Simulation summary

Within GGA-PBE, Cu$_2$Li$_2$NCl (Immm, #71) ((010) in-plane biaxial strain of +1.5%) is found to have a theoretical E$_g$^dir of 1.776 eV. WMo3Te8 (Imm2) (+1.5% uniaxial strain along [001]) was studied in HSE06 hybrid DFT, where its theoretical E$_g$^dir equals 1.240 eV. Within GW (G₀W₀@PBE), MoSTe (R3m, #160) ((0001) in-plane biaxial strain of -1.5%) is found to have a theoretical E$_g$^dir of 1.500 eV. Within mBJ, TiSiC$_2$ (P6$_3$mc, #186) ((0001) in-plane biaxial strain of -1.5%) is found to have a theoretical E$_g$^dir of 1.262 eV. Within HSE06@PBE, zirconium tetrachloride (P2/c, #13) ((001) in-plane biaxial strain of -3.6%) is found to have a theoretical E$_g$^dir of 5.166 eV. Within GGA-PBEsol, AgZn2GaO4 (P2/m) (+2.4% uniaxial strain along [001]) is found to have a theoretical E$_g$^dir of 0.808 eV. Within GGA-PBE, PbSc$_2$S$_4$ (Pnma, #62) ((001) in-plane biaxial strain of +2.4%) is found to have a theoretical E$_g$^dir of 1.604 eV. Within HSE06@PBE, silicon nitride (P6$_3$/m, #176) (P = 15 GPa, initial space group P63/m) is found to have a theoretical E$_g$^dir of 6.258 eV. When Si3N4 (c (cubic), Fd-3m) at ambient pressure is measured, the band gap is 4.8 eV. AlInMgO$_4$ (R3m, #160) was studied in PBEsol+D3(BJ), where its theoretical E$_g$^dir equals 2.606 eV. Within PBE0@PBE, Mg2CdZnS4 (P3m1) is found to have a theoretical E$_g$^dir of 3.764 eV. rubidium aluminate (Fd$\bar{3}$m, #227) was studied in GW (G₀W₀@PBEsol), where its theoretical E$_g$^dir equals 5.809 eV. Ca$_2$Sr$_2$As$_2$O (Cmm2, #35) (+2% (100) biaxial strain, out-of-plane dimension fixed) was studied in PBE0@PBE, where its theoretical E$_g$^dir equals 2.866 eV. Within PBE0@PBE, SnLiCsN$_2$ (P$\bar{4}$m2, #115) ((001) in-plane biaxial strain of +1%) is found to have a theoretical E$_g$^dir of 2.415 eV. Within GGA-PBE, monoclinic aluminum niobate is found to have a theoretical E$_g$^dir of 3.875 eV. Zn$_3$MgS$_4$ (Pmm2, #25) ((001) in-plane biaxial strain of +3%) was studied in HSE06@PBE, where its theoretical E$_g$^dir equals 3.126 eV. In experiments on Zn0.75Mg0.25S (alloy, P63mc), the band gap is 3.95 eV (film, 300 K, optical transmission). Within HSE06@PBE, Ge3Si3N8 (C2) (-3% biaxial strain in the (100) plane) is found to have a theoretical E$_g$^dir of 4.617 eV.